DFT results

Within PBEsol, the (110) Rh3V2 surface [No. 71] (4.3 Å film) is found to have a density of states within about 0.2 eV of the Fermi level of 1.112 states/eV per atom.
Within rVV10, HTe2V [No. 160] (remark: without LO-TO splitting) is found to have a top optical phonon of 782 cm-1.
A neutral Cu vacancy (site 2 of 2) in Cu3SiTe4 [I-42m] (32-atom cell) was studied in r2SCAN+SOC, where its density of states within about 0.4 eV of the Fermi level equals 0.479 states/eV per atom.
A Gd substitutional on Y (15-fold site) in Mn5Si3-type Si3Y5 (1 in 20) was studied in HSE06, where its density of states within about 0.4 eV of the Fermi level equals 0.430 states/eV per atom, its spin polarisation near the Fermi level equals 3.56 %, its net spin moment of the cell equals 8.054 μB and its largest spin moment on one atom equals 7.237 μB.
the (100) Fe4Ni5 surface [No. 139] (15.0 Å film) was studied in HISS, where its theoretical band gap equals 0.00 eV.
Within r2SCAN+SOC, Y8C2Bi3Sb [Amm2] (remark: doubtful: it includes the strain energy of another functional's geometry) is found to have an energy of formation of -0.88 eV/atom.
Within rVV10, AlBiO3 [No. 99] is found to have a theoretical widest gap near the Fermi level of 1.840 eV and a theoretical gap between filled and empty levels of 1.840 eV.
A thin (10-10)-oriented layer of MnNi5 (about 7 Å thick ({11-20} on the underlying hexagonal axes), with Co for the outermost Ni) was studied in HSE06, where its work function equals 4.23 eV.
Within HSE12, a thin (100)-oriented layer of KMnF3 (potassium manganese fluoride) (about 9 Å thick, with Br for the outermost F) is found to have an electron affinity of 2.91 eV.
In the lab, Ir2Si2U (P4/nmm) shows an ordered moment of 0.1 μB (for U, neutron diffraction). Within r²SCAN, Ir2Si2U [No. 139] is found to have a density of states within about 0.4 eV of the Fermi level of 0.411 states/eV per atom and a largest spin moment on one atom of 2.257 μB.
Cu4In4TeSe3S4 [P1] was studied in r²SCAN, where its theoretical band gap equals 0.00 eV.
Within rev-vdW-DF2, a freestanding sheet of STeW [No. 186] (1 layer) is found to have a theoretical smallest direct gap of 1.603 eV.
Within LDA, the (10-10) AgCa2Mg3 surface [No. 194] (10.5 Å film) is found to have a density of states within about 0.2 eV of the Fermi level of 0.785 states/eV per atom.
the (010) BInNP surface [No. 8] (4.5 Å film) was studied in PBEsol, where its ionization energy equals 4.76 eV.
Al4CuNiPt4Ru6 [No. 139] was studied in PET-OMat-S (machine-learned potential), where its volume equals 13.9 Å³/atom.
Cr2GaC (chromium gallium carbide) [No. 160] was studied in PBEsol (remark: without LO-TO splitting), where its top optical phonon equals 693 cm-1.